DFT results

crystal  symmetry  system  method  calculated smallest direct gap [eV]  experimental value
Al2LaLuO6  P4/mmm  -  LDA  3.626  -
Cs2SnBrClI4  I4mm  +1.5% biaxial strain in the (001) plane  HSE03  1.244  -
cubic GeTe  -  -  GW (G0W0 from PBEsol)  0.146  -
ordered Sn0.5Ge0.5S0.25Se0.75  Pm  biaxially strained by -3% in the (001) plane, cell otherwise fixed  PBEsol0  1.633  -
ordered In0.75Ga0.25Se0.5S0.5  P3m1  (0001) in-plane biaxial strain of -3.6%  r2SCANh  2.310  -
InGa2P2As  P3m1  at 2 GPa  WC  0.256  -
SnGeSSe  Pmc21  +1% biaxial strain in the (001) plane  HSE06@PBE  1.402  -
CdFMgN  P3m1  at p = 3 GPa  HSE06  0.249  -
InP  -  biaxially strained by +2% in the (001) plane, cell otherwise fixed  GW (G0W0 from LDA)  0.977  unstrained InP (sphalerite, F-43m): band gap = 1.3 eV
Al2BN4Y  Pm  -  PBE0  4.085  -
pyrochlore Hg2O7Ta2  -  -  SCAN  1.449  -
AsLi3O4  Pmn21  (001) in-plane biaxial strain of +1%  HSE06@PBE  6.139  -
ordered AlP0.5As0.5  P-4m2  +1% uniaxial strain parallel to [110]  HSE06@PBE  2.093  -
ordered Ga0.5Al0.5N  P3m1  biaxially strained by +1% in the (0001) plane, cell otherwise fixed  GW (G0W0 from PBE)  4.010  -
K2Te  Fm-3m  -  GW (G0W0 from PBE)  4.048  -
1T-Se2Sn  P-3m1  -  r2SCANh  1.719  smallest direct gap = 1.62 eV (CdI2 type, single crystal, 300 K, forbidden direct transitions, optical absorption edge)
TiO2  P42/mnm  on the lattice of SnO2  HSE06  2.992  unstrained TiO2 (rutile, P42/mnm): smallest direct gap = 3.2 eV
AlBa2NbO6  Fm-3m  -  PBE+D3(BJ)  3.073  -
rhombohedral GaLaO3  -  -  HSE06  5.191  GaLaO3 (orthorhombic perovskite, Pnma): band gap = 4.4 eV
Ga5InN6  P3m1  (0001) in-plane biaxial strain of +1.5%  HSE06@PBE  1.924  -
cubic O3Sb2  -  (001) in-plane biaxial strain of -0.5%  HSE06@PBE  4.177  O3Sb2 (Pccn): optical gap = 3.32 eV (taking the transition as direct, at an unstated temperature, by diffuse reflectance, on a powder)
AlAsO4  P3121  on the lattice of AlPO4  LAK  5.178  -
Au2Se4Sr  I41/a  -  HSE06@PBE  0.954  -
C2SiZr  P63mc  -  PBE  0.944  -
SnSi5Ge6  Cm  +1.2% uniaxial strain along [100]  HSE06@PBE  0.896  -
Al5BN6  R3  -  PBE0@PBE  6.439  -
Ba2BiO6Ta  Pmm2  -  r2SCANh  3.225  Ba2BiO6Ta (R-3): band gap = 3.2 eV (film, 40 nm, optical absorption)
O6Se2Sn  Pa-3  +1.5% uniaxial strain parallel to [001]  LDA  2.923  -
AsIPb2  Amm2  -  HSE06@PBE  0.714  -
ordered Si0.375Ge0.625  Cm  -  PBE  0.207  -
ordered In0.5Al0.5N  P3m1  at p = 3 GPa  PBEsol  0.981  In0.5Al0.5N (alloy, wurtzite, P63mc): optical gap = 2.56 eV (film, sputtered on sapphire, degenerate n-type 10^20-10^21 cm-3, Burstein-Moss shifted)
ordered Cd0.75Zn0.25Se0.5Te0.5  Cm  -3% [001] uniaxial strain, lateral dimensions fixed  r2SCAN  1.081  -